Simulation summary

Within HSE06+D3(BJ), monoclinic PtSn2NbS8 in P2/m, no. 10 is found to have a theoretical VBM–CBM gap of 0.0 eV.
Within BEEF-vdW, the In_Cd defect (next to 2 Se and 2 Te) in orthorhombic Cd2MgSeTe2 in Imm2, no. 44 (sublattice concentration 1/10) (remark: doubtful: it includes the strain energy of another functional's geometry) is found to have a substitutional energy of 0.8 eV.
orthorhombic ZnNiSrGe2 in F222, no. 22 was studied in PBEsol, where its B_0 equals 81 GPa.
The Vac_Nb^× defect in tetragonal NbSrO3 (relative to the pure elements, supercell of 30 atoms) was studied in r²SCAN, where its defect formation enthalpy ΔH_f equals 2.4 eV.
Within PBEsol, a neutral Pd vacancy (site 2 of 5) in ScPd14Ag in P4/mmm (32-atom cell, from the pure elements) is found to have a defect formation enthalpy ΔH_f of 1.2 eV.
The (11-20) surface of InGaNAs in P3m1 (7.5 Å film) was studied in WC, where its valence band maximum below the vacuum level equals 5.1 eV.
monoclinic MgNa4Ge2Se6 in C2, no. 5 was studied in r²SCAN, where its enthalpy of formation equals -1.1 eV per atom.
Mn2V2Cr3Ru in Pmmm was studied in PBEsol (remark: doubtful), where its net magnetization equals 0.2 μ_B/atom.
A sheet of HfZr3Se8 in R-3m (2 layers) was studied in GAM, where its electron band mass equals 0.36 m0.
the rhombohedral Al4AgCo2 (11-20) surface in R-3m, no. 166 (4.2-Å-thick slab) was studied in PBEsol+SOC, where its net magnetization equals 0.3 μ_B/atom.
The S_Se^× defect (site 3 of 3) in monoclinic In8Te3Se3S2 in Pm, no. 6 (relative to the pure elements, supercell of 32 atoms) was studied in r²SCAN (remark: doubtful: it includes the strain energy of another functional's geometry), where its defect formation enthalpy ΔH_f equals -0.1 eV.
Within HSE06, the hexagonal PbCuY (10-10) surface in P6_3mc, no. 186 (7.9-Å-thick slab) is found to have a vacuum work function of 4.3 eV.
the trigonal Zn4Au3Rh2 (10-10) surface in P-3m1, no. 164 (14.8-Å-thick slab) was studied in vdW-DF3-opt1, where its near-Fermi-level density of states (DOS, window half-width ≈ 0.2 eV) equals 0.351 states/eV per atom.
Within HSE06, the Cd_Sr defect in orthorhombic SnSr2O4 in Cmce, no. 64 (sublattice concentration 1/8) is found to have a theoretical largest energy gap near the Fermi level of 4.028 eV and a theoretical electronic gap between occupied and empty levels of 4.028 eV. When undoped SnSr2O4 (Cmce) is measured, the optical gap is 4.6 eV (roughly, at an unstated temperature, by optical absorption).
Within PBEsol, a (110) surface slab of ZnEr (≈7 Å thick, Er → Y substitution at the outermost Er sites) is found to have an average nearest-neighbor distance of 2.987 angstrom, a separation of the outermost nuclei along the surface normal of 4.865 angstrom and a nearest-neighbour distance from a substitution site to the rest of the slab of 2.998 angstrom.
The Sc_Ba defect (12-fold site) in trigonal Nb2SrBa3O9 in P-3m1, no. 164 (sublattice concentration 1/9) was studied in LDA (remark: doubtful: the moment doesn't fit the electron count, so bands are partly filled on this k-mesh), where its net spin magnetization integrated over the cell equals 0.703 Bohr magnetons and its highest spin magnetic moment among all atomic sites equals 0.040 Bohr magnetons.
The Au_Cu^× defect (4-fold site) in tetragonal Cu3AuBa2As4 in P-4m2, no. 115 (relative to the pure elements, supercell of 40 atoms) was studied in r²SCAN, where its defect formation enthalpy ΔH_f equals 0.0 eV.
In substituting for Mg in Sr3Mg2Cu2As4 in P-3m1 (25% In) was studied in r²SCAN, where its a equals 4.352 angstrom, its length of lattice vector c equals 15.93 angstrom, its avg. dopant–NN distance (4 neighbors) equals 2.665 angstrom and its ΔV_atom/V_atom equals 1.278 %.
Within PET-OMat-S (machine-learned potential), monoclinic Sr4SbBr5 in C2/m, no. 12 is found to have an atomic volume of 40 A^3/atom.
Within r²SCAN, the Mn_i^× defect in orthorhombic MnYSi in Pnma, no. 62 (relative to the pure elements, supercell of 24 atoms) is found to have a defect formation enthalpy ΔH_f of 2.7 eV.
Within LDA, the (110) surface of RuPdGa2 in P4/mmm (6.5 Å film) is found to have a near-Fermi-level density of states (DOS, window half-width ≈ 0.2 eV) of 0.537 states/eV per atom.
the monoclinic HfGeN2O (010) surface in Cc, no. 9 (12.3-Å-thick slab) was studied in HSE03, where its electron affinity χ equals 2.7 eV.
The Pb_In defect in hexagonal GaInS3 in P6_1, no. 169 (sublattice concentration 1/6) was studied in MS-PBEl (remark: doubtful: it includes the strain energy of another functional's geometry), where its substitutional energy equals 1.4 eV.
Within PBEsol, Mg3Pb3Cu4In4 in C2/m is found to have a near-Fermi-level density of states (DOS, window half-width ≈ 0.4 eV) of 0.341 states/eV per atom and a mixing energy relative to Mg3Cu2In2 and Pb3Cu2In2 in the Cmmm structure of -16.69 meV atom⁻¹.
Within HSE06, the Vac_Ni^× defect in tetragonal Ni2RuSc5 in I4/mcm, no. 140 (32 atoms/cell) is found to have a near-Fermi-level density of states (DOS, window half-width ≈ 0.4 eV) of 0.638 states/eV per atom.
The Vac_Ga^× defect (site 2 of 3) in monoclinic Ga6Cu6Y in C2/m, no. 12 (26 atoms/cell) was studied in HSE06, where its near-Fermi-level density of states (DOS, window half-width ≈ 0.4 eV) equals 0.257 states/eV per atom.
Within r²SCAN, the Cr_Ir defect in rhombohedral IrCa4O6 in R-3c, no. 167 (sublattice concentration 1/4) is found to have an a of 9.305 angstrom, a length of lattice vector c of 11.13 angstrom, an avg. dopant–NN distance (6 neighbors) of 1.999 angstrom and a ΔV_atom/V_atom of -0.436 %.
The (110) surface of GaVO4 in Cmcm (13.8 Å film) was studied in vdW-DF-C09, where its valence band maximum below the vacuum level equals 4.2 eV.
A neutral Al-on-Ga antisite in InGaAlN3 in P3m1 (24-atom cell) was studied in TPSS, where its theoretical largest energy gap near the Fermi level equals 0.827 eV and its theoretical electronic gap between occupied and empty levels equals 0.827 eV.
monoclinic Tl3Na2Br5 in C2/m, no. 12 was studied in GAM (remark: doubtful: it includes the strain energy of another functional's geometry), where its enthalpy of formation equals -1.2 eV per atom.
The (110) surface of V4CrMn3 in P4/mmm (8.0 Å film) was studied in PBEsol, where its near-Fermi-level density of states (DOS, window half-width ≈ 0.2 eV) equals 1.049 states/eV per atom.
the monoclinic HgCdMg2Se4 (010) surface in Cm, no. 8 (6.4-Å-thick slab) was studied in HSE06, where its average nearest-neighbor distance equals 2.552 angstrom, its film thickness t from the outermost nuclear positions equals 4.711 angstrom and its smallest interatomic separation equals 2.496 angstrom.